DFT results

Task: estimate the PBEsol result for HfTiO4 (Pc) (-0.75% uniaxial strain along [001]) (remark: doubtful).
Answer: conduction-band effective mass 2.96 m_0

Task: estimate the TPSS result for CaO2 (I4/mmm).
Answer: conduction-band effective mass 1.32 m_0

Q: What does PBE give for tetragonal ordered Hf0.75Zr0.25O2 (P-4m2, #115) ((110) in-plane biaxial strain of +2%)?
A: The conduction-band effective mass is 1.08 m_0.

Task: estimate the LDA result for Ba2BiTaO6 (Amm2) (started as Amm2) (remark: doubtful).
Answer: conduction-band effective mass 5.14 m_0

Task: estimate the GLLB-SC result for trigonal InAlSeTe (P3m1, #156) ((0001) in-plane biaxial strain of +1.6%).
Answer: conduction-band effective mass 0.15 m_0

Q: What does PBEsol give for monoclinic Cd3ZnS3Se (Pm, #6) (uniaxial [010] strain of +2.25%, laterally clamped)?
A: The conduction-band effective mass is 0.11 m_0.

Q: What does LDA give for tetragonal lead zirconium titanium oxide (Pb2ZrTiO6) (P4mm, #99) ((001) in-plane biaxial strain of +1.2%)?
A: The conduction-band effective mass is 0.84 m_0.

Q: What does PBE give for monoclinic gallium copper indium oxide (GaCu2InO4) (P2/m, #10)?
A: The conduction-band effective mass is 0.46 m_0.

Q: What does PBE give for GeSi2O6 (C222)?
A: The conduction-band effective mass is 0.54 m_0.

Q: What does PBEsol give for monoclinic Y3In2Al2GaN8 (Cm, #8) (-1.2% [100] uniaxial strain)?
A: The conduction-band effective mass is 0.47 m_0.

Task: estimate the r2SCAN+D4 result for orthorhombic indium gallium aluminum antimonide (InGaAl2Sb4) (Pmm2, #25) (at p = 3 GPa).
Answer: conduction-band effective mass 0.15 m_0

Task: estimate the PBE result for orthorhombic iron titanium oxide (Fe2TiO5) (Cmc21, #36) (-3% [100] uniaxial strain).
Answer: conduction-band effective mass 1.99 m_0

Task: estimate the PBE result for orthorhombic strontium titanium oxide (SrTiO3) (Imma, #74) ((001) in-plane biaxial strain of -0.8%).
Answer: conduction-band effective mass 0.63 m_0
In the lab, SrTiO3 (Pm-3m) shows an electron mass of 1.5 mₑ (a cyclotron mass, at a low temperature, by quantum oscillations, on electron-doped single crystals).

Task: estimate the PBE result for MnO2 (P42nm) (at 8 GPa).
Answer: conduction-band effective mass 1.35 m_0

Task: estimate the PBEsol result for cubic LiBaLaTeO6 (F-43m, #216) (at p = 16 GPa).
Answer: conduction-band effective mass 1.26 m_0

Task: estimate the PBEsol result for NaLi5P2 (P3m1).
Answer: conduction-band effective mass 0.34 m_0

Q: What does PBEsol give for orthorhombic magnesium zinc oxide (Mg5ZnO6) (Cmmm, #65) (at p = 12 GPa)?
A: The conduction-band effective mass is 0.35 m_0.

Q: What does optB88-vdW give for monoclinic ZnSiSe3 (Cm, #8) (at p = 2 GPa)?
A: The conduction-band effective mass is 0.91 m_0.

Task: estimate the PBE result for monoclinic scandium gallium nitride (ScGa5N6) (Cm, #8).
Answer: conduction-band effective mass 0.21 m_0

Task: estimate the revPBE+D3(BJ) result for orthorhombic ordered Sn0.25Ge0.75O2 (Cmmm, #65) (+1.2% [010] uniaxial strain).
Answer: conduction-band effective mass 0.19 m_0

Task: estimate the r2SCAN+D3(BJ) result for In5Ga3Se5S3 (Pm).
Answer: conduction-band effective mass 0.16 m_0

Task: estimate the PBEsol result for cubic BaTiO3 (at p = 6 GPa).
Answer: conduction-band effective mass 0.57 m_0
As measured, BaTiO3 (phase not stated) at ambient pressure has an electron mass of 10 m_e (smallest effective mass, slightly oxygen-deficient).

Q: What does r2SCAN give for monoclinic SnGeSi2O8 (P2/m, #10)?
A: The conduction-band effective mass is 0.30 m_0.

Task: estimate the r2SCAN result for Mg4Zn3O7 (R-3m) (+1.2% biaxial strain in the (0001) plane).
Answer: conduction-band effective mass 0.38 m_0

Q: What does PBEsol give for a sheet of SnGeSb4Te8 (+1% biaxial strain in its plane)?
A: The conduction-band effective mass is 0.10 m_0.

Task: estimate the PBEsol result for fluorite-type SrCl2 (Fm-3m, #225) ((001) in-plane biaxial strain of +1%).
Answer: conduction-band effective mass 0.38 m_0

Task: estimate the AM05 result for Mg6S4SeTe (P3m1).
Answer: conduction-band effective mass 0.24 m_0

Q: What does r2SCAN give for monoclinic sodium chromium selenide (NaCrSe2) (C2/m, #12) (remark: not the ground state; doubtful)?
A: The conduction-band effective mass is 0.54 m_0.

Task: estimate the PW91 result for BiAlO3 (R3m) (-3% biaxial strain in the (0001) plane).
Answer: conduction-band effective mass 0.30 m_0

Q: What does PBEsol give for InScGaAlO6 (R3) (-0.75% uniaxial strain along [0001])?
A: The conduction-band effective mass is 0.34 m_0.

Q: What does BLYP give for rhombohedral lead magnesium sulfide (PbMg3S4) (R3m, #160) (at p = 1 GPa)?
A: The conduction-band effective mass is 0.83 m_0.

Task: estimate the mBJ result for tetragonal lead hafnium tin oxide (Pb2HfSnO6) (I4/m, #87).
Answer: conduction-band effective mass 0.37 m_0